Simulation summary

When manganese cobalt germanide (MnCoGe) (space group P3m1, #156) is calculated with PBEsol, the electrical resistivity along the a axis at 300 K is 42 μΩ cm and the resistivity parallel to c at 300 K is 72 μΩ cm. We ran r2SCAN on intermetallic Ca2YAg3 (space group P4/mmm, #123) and found that its electrical resistivity along the a axis at 300 K is 16 μΩ cm and its resistivity parallel to c at 300 K is 26 μΩ cm. When intermetallic MgPtZn2 (space group I4/mmm, #139) is calculated with PBEsol with spin–orbit coupling, the electrical resistivity along the a axis at 300 K is 6.7 μΩ cm and the resistivity parallel to c at 300 K is 12 μΩ cm. When europium gold phosphide (EuAuP) (space group P63/mmc, #194) is calculated with PBEsol, the electrical resistivity along the a axis at 300 K is 37 μΩ cm and the resistivity parallel to c at 300 K is 140 μΩ cm. When intermetallic Ta4Nb4Ru (space group I4/mmm, #139) is calculated with PBEsol with spin–orbit coupling, the electrical resistivity along the a axis at 300 K is 30 μΩ cm and the resistivity parallel to c at 300 K is 14 μΩ cm. We ran PBEsol on CaMnSb2 (space group P4/nmm) and found that its electrical resistivity along the a axis at 300 K is 24 μΩ cm and its resistivity parallel to c at 300 K is 2400 μΩ cm. We ran r2SCAN on tetragonal Mo5Si3 (space group I4/mcm) and found that its electrical resistivity along the a axis at 300 K is 42 μΩ cm and its resistivity parallel to c at 300 K is 50 μΩ cm. Measurements on Mo5Si3 (I4/mcm) find a resistivity of 45.9 μΩ cm (298 K). When intermetallic Mg14ZnIn (space group P4/mmm, #123) is calculated with r2SCAN, the electrical resistivity along the a axis at 300 K is 6.3 μΩ cm and the resistivity parallel to c at 300 K is 6.4 μΩ cm. We ran r2SCAN on ε-Ti2N (space group P42/mnm) and found that its electrical resistivity along the a axis at 300 K is 38 μΩ cm and its resistivity parallel to c at 300 K is 13 μΩ cm. When Sr3Mg3In8 (space group Immm) is calculated with r2SCAN, the electrical resistivity along the a axis at 300 K is 31 μΩ cm, the ρb(300 K) is 52 μΩ cm and the resistivity parallel to c at 300 K is 26 μΩ cm. We ran r2SCAN on super-Cmcm indium monoantimonide and found that its electrical resistivity along the a axis at 300 K is 20 μΩ cm, its ρb(300 K) is 21 μΩ cm and its resistivity parallel to c at 300 K is 100 μΩ cm. We ran r2SCAN on zirconium iridium silicide (ZrIrSi) (space group Pnma, #62) and found that its electrical resistivity along the a axis at 300 K is 130 μΩ cm, its ρb(300 K) is 100 μΩ cm and its resistivity parallel to c at 300 K is 75 μΩ cm. We ran PBEsol with spin–orbit coupling on TiW (space group Amm2) and found that its electrical resistivity along the a axis at 300 K is 52 μΩ cm, its ρb(300 K) is 25 μΩ cm and its resistivity parallel to c at 300 K is 42 μΩ cm. We ran PBEsol on intermetallic Gd2Co2Al (space group Immm, #71) and found that its electrical resistivity along the a axis at 300 K is 40 μΩ cm, its ρb(300 K) is 100 μΩ cm and its resistivity parallel to c at 300 K is 99 μΩ cm. When tantalum boride (Ta3B4) (space group Immm, #71) is calculated with PBEsol with spin–orbit coupling, the electrical resistivity along the a axis at 300 K is 9.0 μΩ cm, the ρb(300 K) is 11 μΩ cm and the resistivity parallel to c at 300 K is 12 μΩ cm. When lutetium indium oxide (Lu5In3O) (space group I4/mcm, #140) is calculated with r2SCAN, the electrical resistivity along the a axis at 300 K is 61 μΩ cm and the resistivity parallel to c at 300 K is 45 μΩ cm. When NbW5 (space group Cmmm) is calculated with r2SCAN, the electrical resistivity along the a axis at 300 K is 4.6 μΩ cm, the ρb(300 K) is 4.8 μΩ cm and the resistivity parallel to c at 300 K is 4.8 μΩ cm. When Y2Au2In (space group P4/mbm) is calculated with r2SCAN, the electrical resistivity along the a axis at 300 K is 68 μΩ cm and the resistivity parallel to c at 300 K is 25 μΩ cm. When intermetallic WAl5 (space group P6322, #182) is calculated with PBEsol with spin–orbit coupling, the electrical resistivity along the a axis at 300 K is 10 μΩ cm and the resistivity parallel to c at 300 K is 16 μΩ cm. We ran r2SCAN on zirconium aluminum carbide (Zr3AlC) (space group Cmcm, #63) and found that its electrical resistivity along the a axis at 300 K is 21 μΩ cm, its ρb(300 K) is 93 μΩ cm and its resistivity parallel to c at 300 K is 52 μΩ cm. When L10 FeNi (space group P4/mmm) is calculated with PBEsol, the electrical resistivity along the a axis at 300 K is 2.6 μΩ cm and the resistivity parallel to c at 300 K is 2.8 μΩ cm. As measured, FeNi (alloy, Fm-3m) has a resistivity of 37 μΩ cm (300 K, four-point probe). As measured, FeNi (Fm-3m) has a resistivity of 45 μΩ cm (nominal composition, typical value). We ran r2SCAN on SrNi3Ge2 (space group P63/mmc) and found that its electrical resistivity along the a axis at 300 K is 8.6 μΩ cm and its resistivity parallel to c at 300 K is 220 μΩ cm. When gadolinium scandium germanide (GdScGe) (space group I4/mmm, #139) is calculated with PBEsol, the electrical resistivity along the a axis at 300 K is 56 μΩ cm and the resistivity parallel to c at 300 K is 240 μΩ cm. When intermetallic Y2RuIrIn (space group Imm2, #44) is calculated with r2SCAN, the electrical resistivity along the a axis at 300 K is 42 μΩ cm, the ρb(300 K) is 44 μΩ cm and the resistivity parallel to c at 300 K is 42 μΩ cm.